Calculated properties

1. Ti7O13 (P-1): r²SCAN+U cell volume per atom 10.7 A^3/atom [experimental value: volume = 10.52 Å³/atom (diffraction)]